DFT-LDA run on Sn2Ca6O (Fm-3m), Pb_Sn, 1-in-8 replacement (remark: doubtful: it includes the strain energy of another functional's geometry) finished: energy of substitution = 0.21 eV
rev-vdW-DF2 run on L21 Ru2TiSi finished: computed E_gap = 0.00 eV; vs measured: band gap 0.24 eV (polycrystal)
r2SCAN meta-GGA run on Ru6NbTa2Ti3 (I4mm), neutral V_Ti (site 3 of 3), simulation box of 24 atoms finished: DOS near E_F (about ±0.4 eV) = 0.542 states/eV per atom
DFT-LDA run on ZnPt7Si2 (I4/mmm) finished: computed E_gap = 0.00 eV
PET-MAD-S 1.6 (machine-learned potential) run on Si5CGe4 (Cm) finished: formation energy per atom = 0.19 eV/atom
PBEsol+SOC run on CsCl-type FeSi finished: DOS near E_F (about ±0.4 eV) = 0.507 states/eV per atom
r²SCAN+D3(BJ) run on calciotantite (Ta4CaO11), vanadium atom occupying a tantalum lattice site (site 2 of 2), 1-in-8 replacement finished: computed widest gap in the density of states around E_F = 2.429 eV, computed HOMO-LUMO gap = 2.429 eV; vs measured: undoped Ta4CaO11 (P6322): band gap 4.5 eV (optical transmission)
HSE06 hybrid DFT run on (11-20) Al2In3PSb4 surface (R3m), thickness t = 8.8 Å finished: CBM depth below vacuum = 3.72 eV
HSE06 hybrid DFT run on TaFeCo4 (F-43m), Nb substituting for Ta, 1 in 4 finished: energy of substitution = 0.10 eV
HSE12s run on SnNi4Sr2As3 (P-4m2) finished: DOS near E_F (about ±0.4 eV) = 0.422 states/eV per atom
HSE06 hybrid DFT run on CuLiY2Ba2Se6 (Pm) finished: computed E_gap = 1.90 eV
TM run on TiGeO4, (100)-oriented slab, ca. 9 Å thick, in the ordered crystal's own setting finished: IP = 6.97 eV